Task: estimate the rev-vdW-DF2 result for INbP (P6̄m2, No. 187) (at 0.5 GPa).
Answer: atomic volume 24.9 A^3/atom

Task: estimate the DFT (LDA) result for vacancy-ordered double perovskite Cl₆Cs₂Sn.
Answer: atomic volume 28.0 A^3/atom
When Cl6Cs2Sn (Fm-3m) is measured, the volume is 30.78 Å³/atom (diffraction).

Task: estimate the MACE-MPA-0 (machine-learned potential) result for Ge₃Si₈Sn (P3m1, No. 156).
Answer: atomic volume 22.3 A^3/atom

Task: estimate the DFT (LDA) result for ordered Cd₀.₅Hg₀.₅Se (P4̄m2, No. 115).
Answer: atomic volume 27.6 A^3/atom

Q: What does DFT-PBE give for GeIn₂Pd₃ (R3̄m, No. 166)?
A: The atomic volume is 18.0 A^3/atom.

Q: What does rSCAN give for CuAu-type CuInSe₂?
A: The atomic volume is 24.5 A^3/atom.
As measured, CuInSe2 (I-42d) has a volume of 24.30 Å³/atom (293 K, diffraction).

Q: What does DFT-PBE give for C₈Ta₇Ti (Pmmm, No. 47) (-0.8% (001) biaxial strain)?
A: The atomic volume is 11.0 A^3/atom.

Q: What does DFT-PBE give for B1 AlN (at 3 GPa)?
A: The atomic volume is 8.3 A^3/atom.
Measurements on AlN (P63mc) at ambient pressure find a volume of 10.43 Å³/atom (diffraction).

Q: What does SevenNet-l3i5 (machine-learned potential) give for γ-ZrH (P42/mmc)?
A: The atomic volume is 13.2 A^3/atom.
Experiment gives ZrH (P42/mmc) a volume of 13.01 Å³/atom (diffraction).

Q: What does SevenNet-l3i5 (machine-learned potential) give for HfO₆Pb₂Ti (Fm3̄m, No. 225) (+2.25% (001) biaxial strain)?
A: The atomic volume is 13.8 A^3/atom.

Task: estimate the DFT-PBEsol result for MnFePtNi (Cmmm).
Answer: atomic volume 12.4 A^3/atom

Task: estimate the DFT-PBEsol result for Co₅Ir (Cmmm, No. 65).
Answer: atomic volume 11.0 A^3/atom